First-principles data

Within Stillinger-Weber (force field), Zn3SSeTe in P3m1 (-0.75% biaxial strain in the (0001) plane) is found to have a total energy per atom referenced to zero strain of 1.595 meV atom⁻¹ and an average in-plane normal stress (+ tensile, − compressive) of -1.454 GPa. Within GGA-PBE, Ga2AlNAs2 in No. 6 is found to have a lowest zone-center optical phonon frequency (negative if imaginary) of 60.75 1/cm. Within HSE06@PBE, a sheet of GeBi2Te4 (remark: doubtful) is found to have an E_vac − E_CBM of 4.56 eV. MgZnAl4O8 in F-43m was studied in GGA-PBE, where its reciprocal of the direction-averaged inverse hole effective mass equals 1.087 m0. Within GGA-PBE, GaBNSb in No. 25 (in the AlBNSb lattice) is found to have a calculated E_gap of 0.00 eV. Within GGA-PBEsol, GeSi2O6 in C2 (+1% biaxial strain in the (001) plane) (remark: doubtful) is found to have a reciprocal of the direction-averaged inverse hole effective mass of 3.245 m0. ScCu2InO4 in No. 12 (+2% strain applied along the [001] axis) was studied in GGA-PBEsol, where its calculated E_gap equals 1.13 eV. Ag6InAuS4 in R-3 was studied in GGA-PBEsol, where its length of lattice vector a equals 6.477 Å, its cell length c equals 19.29 Å, its crystal density equals 7.729 g/cc and its ⟨d_NN⟩ equals 2.548 Å. Within SevenNet-0+D3(BJ) (machine-learned potential), Cd3In2GeO8 in Cm is found to have a compression modulus of 114 GPa. Rb3Lu2P3 in No. 166 was studied in PET-OMAD-S (machine-learned potential), where its compression modulus equals 25 GPa. VSnS4 in No. 164 was studied in PBE+D3(BJ) (remark: doubtful), where its D(E) averaged from about 0.2 eV below to about 0.2 eV above E_F equals 0.292 states/eV per atom and its spin polarisation in the vicinity of the Fermi level equals 90.84 %. TiTa2NbO8 in Immm (at 4 GPa) was studied in r²SCAN, where its longest center-to-vertex distance in the O coordination polyhedron equals 2.054 Å and its dilatation ΔV/V equals -1.561 %. Within HSE06@PBE, Ga2AlN3 in No. 156 (under an applied pressure of 4 GPa) is found to have a calculated E_gap of 3.85 eV. Experiment gives Ga2AlN3 (alloy, P63mc) a band gap of 4.09 eV (film, photoluminescence peak). Within optB88-vdW, SnZnO2 in No. 99 (remark: doubtful) is found to have a reciprocal of the direction-averaged inverse hole effective mass of 1.157 m0. Within GGA-PBE, Mn2PI in R-3m is found to have a crystal density of 5.493 g/cc, a ⟨d_NN⟩ of 2.597 Å, a length of lattice vector a of 3.837 Å, a cell length c of 19.04 Å and an average distance from the I site to its 6 nearest neighbors of 3.113 Å. Within PET-MAD-S 1.6 (machine-learned potential), YPdIn in No. 216 (remark: without LO-TO splitting) is found to have a highest optical phonon frequency at Γ of 158 1/cm.